{"compound": "zirconium titanate", "space_group": "C2", "system": "+1.5% biaxial strain parallel to (001)", "method": "DD-PBE0", "computed smallest direct gap [eV]": 5.131, "measured": "unstrained ZrTiO4 (alloy, Pbcn): band gap 3.65 eV (diffuse reflectance at room temperature)"}
{"compound": "CaZn₄Se₄Te", "space_group": "Imm2", "system": "[100]–[010] shear strain: +1.5%", "method": "DFT (LDA)", "energy relative to the unstrained cell [meV/atom]": 0.180, "shear stress [GPa]": 0.152}
{"compound": "Sr2Na2NiO2Se2", "space_group": "I4/mmm", "method": "DFT-r2SCAN", "remark": "doubtful", "bulk modulus [GPa]": 60}
{"compound": "Sr₂La₂O₂S₃", "space_group": "C2/m", "method": "DFT-PBEsol", "energy of formation [eV/atom]": -2.60}
{"compound": "A15 vanadium-gallium", "space_group": "Pm3̄n", "system": "[110]–[001] shear strain: +3.6%", "method": "DFT-PBEsol", "lowest optical phonon at the zone centre (negative if imaginary) [cm⁻¹]": 76.57}
{"compound": "Ga₅PSb₄", "space_group": "Cm", "method": "r²SCAN+SOC", "remark": "doubtful: it includes the strain energy of another functional's geometry", "energy of formation [eV/atom]": -0.26}
{"compound": "Cd₃Se₂Te", "space_group": "Imm2", "method": "DFT-HSE06", "computed smallest direct gap [eV]": 1.304}
{"compound": "NaCaP", "space_group": "P4/nmm", "method": "DFT-PBEsol", "remark": "doubtful: the cell is unstable against strain in DFT", "elastic constant C11 [GPa]": 50.91, "elastic constant C12 [GPa]": -0.46, "elastic constant C13 [GPa]": 23.70, "elastic constant C33 [GPa]": 40.61, "elastic constant C44 [GPa]": -9.57}
{"compound": "Sc₃NbO", "space_group": "Pm3̄m", "method": "DFT-HSE06", "density of states within about 0.2 eV of the Fermi level [states/eV per atom]": 0.801}
{"compound": "BaRuCuGe₂", "space_group": "I4̄m2", "method": "DFT-r2SCAN", "energy of formation [eV/atom]": -0.39}
{"compound": "HfMoS3Te", "space_group": "P3m1", "system": "at 2 GPa", "method": "DFT (LDA)", "volume [Å³/atom]": 19.1}
{"compound": "Zn₄Sb₂IBr", "space_group": "I4̄", "system": "lattice parameters set to Zn₄As₂IBr values", "method": "DFT-r2SCAN", "computed band gap [eV]": 1.73}
{"compound": "Sc₄PdAg₃", "space_group": "P4/mmm", "method": "DFT-PBEsol", "density of states within about 0.2 eV of the Fermi level [states/eV per atom]": 0.831, "shear modulus (Hill average) [GPa]": 31.14, "Young's modulus (Hill average) [GPa]": 84.52, "elastic constant C11 [GPa]": 124.9, "elastic constant C12 [GPa]": 85.32, "elastic constant C13 [GPa]": 87.39}
{"compound": "AuBSe₂", "space_group": "I4̄2d", "method": "DFT-PBEsol", "lowest optical phonon at the zone centre (negative if imaginary) [cm⁻¹]": -26.99}
{"compound": "LaPdGe", "space_group": "I41md", "method": "optB86b-vdW", "density of states within about 0.2 eV of the Fermi level [states/eV per atom]": 0.619}
{"compound": "MgZn2WP4", "space_group": "I-42m", "method": "DFT-PBEsol", "elastic constant C44 [GPa]": 18.75, "Poisson's ratio (Hill average)": 0.380, "longitudinal speed of sound in a polycrystal [km/s]": 4.653, "transverse speed of sound in a polycrystal [km/s]": 2.046, "elastic Debye temperature [K]": 249.2}
{"compound": "TaZnGaMg", "space_group": "I-4m2", "method": "DFT-PBEsol", "bulk modulus [GPa]": 112}
{"compound": "L10 CoPt", "method": "MEAM (force field)", "remark": "without LO-TO splitting", "top optical phonon [cm-1]": 222}
{"compound": "L10 VPt", "system": "+4.5% biaxial strain parallel to (100)", "method": "MEAM (force field)", "remark": "without LO-TO splitting", "top optical phonon [cm-1]": 431}
{"compound": "Ir₃PtCu₄", "space_group": "P4/mmm", "method": "DFT-r2SCAN", "density of states within about 0.2 eV of the Fermi level [states/eV per atom]": 1.328}
{"compound": "CsO₄I", "space_group": "F4̄3m", "method": "DFT-r2SCAN", "remark": "doubtful: two programs disagree under PBEsol", "energy of formation [eV/atom]": -0.77}
{"compound": "Ag₂SnSe₂Te", "space_group": "Cmc2₁", "method": "DFT-PBEsol", "bulk modulus [GPa]": 49}
{"compound": "Ga₂Al₂BN₅", "space_group": "Imm2", "method": "TASK", "hole mass (harmonic mean over directions) [m_e]": 0.704}
{"compound": "CdZn₅SSe₅", "space_group": "Cm", "method": "DFT-r2SCAN", "volume [Å³/atom]": 23.1}
{"compound": "CaMgPb", "space_group": "Pnma", "method": "DFT-r2SCAN", "elastic Debye temperature [K]": 260.9}
{"compound": "In2Al2PAs3", "space_group": "P3m1", "system": "-1.2% biaxial strain in the (10-10) plane", "method": "PET-MAD-S 1.6 (machine-learned potential)", "remark": "without LO-TO splitting", "top optical phonon [cm-1]": 435}
{"compound": "ZnHfN₂", "space_group": "I4̄2d", "system": "+2.4% biaxial strain parallel to (001), zero out-of-plane strain", "method": "DFT-r2SCAN", "remark": "without LO-TO splitting", "top optical phonon [cm-1]": 729}
{"compound": "La₃YLu₂Se₃S₃", "space_group": "Cm", "method": "DFT-r2SCAN", "density of states within about 0.4 eV of the Fermi level [states/eV per atom]": 0.431, "highest zone-centre vibration of the computed cell [cm⁻¹]": 295.6, "energy of mixing from LaYSeS and LaLuSeS in the R3m structure [meV/atom]": 1.463}
{"compound": "Li₂GeMoN₄", "space_group": "I4̄", "system": "+2% biaxial strain parallel to (001), zero out-of-plane strain", "method": "DFT-HSE06", "lowest optical phonon at the zone centre (negative if imaginary) [cm⁻¹]": 246.8}
{"compound": "TlScF₆", "space_group": "R3̄", "method": "HSE06+BSE", "binding energy of the lowest direct exciton [eV]": 2.071, "energy of the lowest bright exciton [eV]": 4.479, "refractive index at 589 nm with excitons": 1.621}
{"compound": "Pd2LiCd5", "space_group": "Cmmm", "method": "DFT-r2SCAN", "energy of formation [eV/atom]": -0.32}
{"compound": "Li₂LaBiTe₄", "space_group": "P2/m", "method": "DFT-PBEsol", "volume [Å³/atom]": 29.4}